Computed values

At the r²SCAN level, defect chalcopyrite ZnGa2Se4 shows a V/N of 24 A^3/atom.
In experiments on KZnAs (P63/mmc), the volume is 26.43 Å³/atom (diffraction). According to r2SCAN+rVV10, KZnAs (space group P63/mmc) has a V/N of 26 A^3/atom.
When FeTaTe3 (P21) is measured, the volume is 25.28 Å³/atom (diffraction). According to r2SCAN+rVV10, FeTaTe3 (space group P21/m) has a V/N of 27 A^3/atom.
In experiments on PbPo (Fm-3m), the volume is 35.77 Å³/atom (diffraction). According to r2SCAN+rVV10, PbPo (space group Fm-3m) has a V/N of 36 A^3/atom.
When CdSe (P63mc) is measured, the volume is 28.05 Å³/atom (diffraction). At the r2SCAN+rVV10 level, zinc-blende CdSe (space group F-43m) shows a V/N of 28 A^3/atom.
According to r²SCAN, ScMg2Al (space group F-43m) has a V/N of 20 A^3/atom.
At the r2SCAN+rVV10 level, Cs2TeS4 (space group C2/m) shows a V/N of 32 A^3/atom.
According to r²SCAN, NbCrB (space group Pnma) has a V/N of 11 A^3/atom.
According to HSE06, SrAlSiN3 (space group P21) has a V/N of 12 A^3/atom.
Experiment gives NiWO4 (P2/c) a volume of 10.65 Å³/atom (diffraction). According to HSE06, NiWO4 (space group P2/c) has a V/N of 11 A^3/atom.
In the lab, LiAuS (Fddd) shows a volume of 18.69 Å³/atom (153 K, diffraction). At the r²SCAN level, LiAuS (space group Fddd) shows a V/N of 19 A^3/atom.
At the r²SCAN level, Li3FeSi2O7 (space group P21) shows a V/N of 11 A^3/atom.
At the r²SCAN level, Sc6O5 (space group C2/m) shows a V/N of 12 A^3/atom.
According to r²SCAN, Mn5Ga (space group Cmmm) has a V/N of 15 A^3/atom.
According to r²SCAN, Y2Ru (space group P21/m) (treated as non-magnetic) has a V/N of 24 A^3/atom.
At the optB86b-vdW level, Pt2Se3 (space group R-3m) shows a V/N of 20 A^3/atom.
At the r2SCAN+rVV10 level, Rb3Ag3Bi2 (space group R-3m) shows a V/N of 34 A^3/atom.
According to r2SCAN+U, Cs2KMnF6 (space group I4/mmm) has a V/N of 18 A^3/atom.
In the lab, KSbO3 (R-3) shows a volume of 15.11 Å³/atom (diffraction). According to r2SCAN+rVV10, ilmenite-type KSbO3 has a V/N of 15 A^3/atom.
At the r²SCAN level, La3RuIn (space group P63/mmc) shows a V/N of 30 A^3/atom.
According to r²SCAN, Hf4AlC3 (space group P63/mmc) has a V/N of 15 A^3/atom.
According to r2SCAN+rVV10, ordered CdSnAs1.5P0.5 (space group C2) has a V/N of 27 A^3/atom.
At the r²SCAN level, Fe10GaB3 (space group Fm-3m) shows a V/N of 11 A^3/atom.
In the lab, YPt2 (Fd-3m) shows a volume of 18.22 Å³/atom (diffraction). According to r²SCAN, YPt2 (space group Imma) has a V/N of 20 A^3/atom.
According to r2SCAN+rVV10, AgMg2AlSe4 (space group Pmn21) has a V/N of 25 A^3/atom.
According to HSE06, MgZnGe2As4 (space group I-4) has a V/N of 24 A^3/atom.
At the r²SCAN level, Y2Ir2Ge (space group C2/c) shows a V/N of 20 A^3/atom.
At the r²SCAN level, Al2GeSe (space group I-42d) shows a V/N of 24 A^3/atom.
According to r²SCAN, MnOs3 (space group P63/mmc) has a V/N of 14 A^3/atom.
At the r²SCAN level, Bi3VO7 (space group P-1) shows a V/N of 16 A^3/atom.
At the r²SCAN level, FeS2Cl5 (space group P1) shows a V/N of 33 A^3/atom.
In the lab, In2O(PO4) (P-1) shows a volume of 12.28 Å³/atom (diffraction). According to r²SCAN, In2O(PO4) (space group P-1) has a V/N of 13 A^3/atom.